Within r2SCAN+DMFT at 600 K with no U on the anions, triclinic niobium vanadium oxide Nb₃VO₅ [#2] (double counting: following, bands: r2scan, kelvin: 600, wavelength: 633) is found to have a calculated paramagnetic bandgap Eg in the dynamical mean-field theory optics calculation of 1.2 eV, a reflectance at a wavelength of 633 nm from dynamical mean-field theory of 39 %, an absorption coefficient at a wavelength of 633 nm from dynamical mean-field theory of 21.4 per μm, a photon energy at which an insulator's DMFT absorption coefficient reaches 5 μm⁻¹ of 1.3 eV and a DMFT solar absorptance of an insulating film 200 nm thick of 70 %. tetragonal intermetallic Ta₉Fe₂₁Al₁₀ [#83] was studied in r2SCAN meta-GGA, where its ρ equals 10.22 g/cm3, its decomposition energy (negative if stable) equals 36 meV atom⁻¹, its cohesive energy per atom equals 5.38 eV/atom and its DOS at EF equals 0.15 per eV per atom. cubic yttrium carbide Y₄C₃ (100) [#220] was studied in r2SCAN meta-GGA (remark: may be polar), where its surface energy per unit area equals 1.62 J/m2. Within r2SCAN meta-GGA, the (312) surface of Ac2BiO2 [Cmce] is found to have a surface energy per unit area of 0.69 J/m2. trigonal vanadium beryllium carbide VBe₂C₂ [#164] was studied in r2SCAN meta-GGA, where its E_f equals -0.33 eV/atom. Within HSE06 hybrid DFT, monoclinic gallium selenide GaSe [#12] is found to have a calculated energy band gap of 2.16 eV. In experiments on GaSe (phase not stated), the band gap is 2.09 eV (298 K). Within r2SCAN meta-GGA, Nb2ON2F [P-1] is found to have a calculated energy band gap of 0.00 eV. hexagonal titanium niobium boride TiNbB₄ [#191] was studied in r2SCAN meta-GGA, where its average volume per atom equals 8.9 Å³/atom. Within r2SCAN meta-GGA, zinc-blende SnGe (110) is found to have a surface energy per unit area of 0.85 J/m2. tetragonal lithium magnesium aluminum selenide LiMg₂AlSe₄ [#121] was studied in HSE06 hybrid DFT, where its calculated energy band gap equals 3.83 eV. MgHfPt2Sb2 [I-42d] was studied in r2SCAN meta-GGA, where its compression modulus equals 123 GPa. triclinic copper platinum titanium oxide CuPt₂TiO₇ [#2] was studied in r2SCAN+U, where its average volume per atom equals 10.7 Å³/atom. Within r2SCAN meta-GGA, orthorhombic magnesium nickel scandium nitride MgNiSc₃N₄ [#63] is found to have a rigidity modulus of 113 GPa and a Young's modulus of 280 GPa. Within Boltzmann equation in r2SCAN+U, tetragonal CrMoSiO₆ [#102] (temperature: 300) is found to have a r2SCAN+U BTE mode-averaged phonon linewidth normalized by frequency at room temperature of 0.72 % and an off-diagonal share of the phonon thermal conductivity at room temperature in an r2SCAN+U BTE calculation of 1.21 %. tetragonal intermetallic Pt₂HgCd (112) [#139] was studied in r2SCAN meta-GGA, where its work function equals 4.77 eV. rhombohedral copper zinc selenide CuZnSe₂ [#160] was studied in r2SCAN meta-GGA, where its ρ equals 5.57 g/cm3, its decomposition energy (negative if stable) equals 32 meV atom⁻¹, its cohesive energy per atom equals 3.10 eV/atom and its DOS at EF equals 0.48 per eV per atom. ZnAl2S4 [I-4] was studied in HSE06 hybrid DFT, where its net magnetic moment μ equals 0.00 Bohr magnetons per atom. tetragonal gallium tin oxide Ga₂Sn₂O₇ (110) [#87] was studied in r2SCAN meta-GGA, where its ionisation energy equals 6.99 eV. tetragonal gallium molybdenum oxide Ga₂MoO₆ [#136] was studied in a symmetry test for piezoelectricity, where its maximum electromechanical coupling coefficient k_t² equals 0.0 %, its largest d33 over all crystal orientations equals 0.0 pC/N, its absolute c-axis piezoelectric strain coefficient d33 equals 0.0 pC/N, its maximum longitudinal piezoelectric stress coefficient equals 0.00 C m⁻², its maximum e31,f equals 0.00 C m⁻² and its maximum longitudinal piezoelectric voltage coefficient equals 0.0 mV m/N. Within vdW-DF-cx, PbPtSe3 [Pnma] is found to have an E_f of -0.40 eV/atom. Within r2SCAN+rVV10, tetragonal silver indium telluride AgIn₅Te₈ [#111] is found to have an E_f of -0.40 eV/atom. Experimentally, it has a formation enthalpy of -507 kJ/mol, or -0.375 eV per atom (at 298 K, by electromotive force measurements). grumiplucite (Bi2HgS4) [C2/m] was studied in r2SCAN meta-GGA, where its r2SCAN high-frequency relative permittivity equals 9.80. Mo2Ga3Al7 [P321] was studied in r2SCAN meta-GGA, where its E_f equals -0.22 eV/atom. monoclinic ZnMn₂TaON₃ [#8] (temperature: 300) was studied in Boltzmann equation in the hybrid HSE06, where its mode-averaged relative phonon linewidth ⟨Γ/ω⟩ (HSE06 + BTE, 300 K) equals 1.53 % and its wave-like tunneling fraction of κL at room temperature from the Boltzmann transport equation with HSE06 equals 1.15 %. sulvanite Cu3NbTe4 [P-43m] was studied in r2SCANh, where its calculated minimum direct energy gap equals 2.09 eV, its calculated electronic band gap Eg with SOC included equals 1.54 eV, its ρ equals 6.19 g/cm3 and its decomposition energy (negative if stable) equals -105 meV atom⁻¹. CuCrS2 [P3m1] was studied in r2SCAN+rVV10, where its E_f equals -0.75 eV/atom. Within r2SCAN meta-GGA, monoclinic intermetallic NiCu₄Al₅ (313̄) [#12] (spin-restricted) is found to have a work function of 4.66 eV. Within r2SCAN+rVV10, TlBa8InSb6O24 [I-4m2] is found to have a ρ of 7.09 g/cm3, a decomposition energy (negative if stable) of 26 meV atom⁻¹ and a cohesive energy per atom of 4.99 eV/atom. Within r2SCAN meta-GGA, monoclinic calcium magnesium manganese oxide CaMgMn₂O₄ [#7] is found to have a calculated energy band gap of 1.30 eV. hexagonal samarium magnesium aluminum sulfide Sm₃MgAlS₇ [#173] (carriers: holes, per-atom: 0.1) was studied in r2SCAN meta-GGA, where its r2SCAN superconducting transition temperature at a doping of 0.1 holes per atom equals 0.2 K, its anisotropic Tc at a doping of 0.1 holes per atom (r2SCAN) equals 0.2 K, its λ (r2SCAN, 0.1 holes/atom) equals 0.35 and its logarithmic average phonon frequency ω_log at 0.1 holes per atom in r2SCAN equals 14.9 meV. Ni(NO3)2 [Pa-3] (temperature: 300) was studied in Boltzmann equation in r2SCAN+U, where its r2SCAN+U BTE mode-averaged phonon linewidth normalized by frequency at room temperature equals 3.87 % and its off-diagonal share of the phonon thermal conductivity at room temperature in an r2SCAN+U BTE calculation equals 23.33 %. gamma'-MoC [#194] was studied in r2SCAN+rVV10, where its compression modulus equals 354 GPa.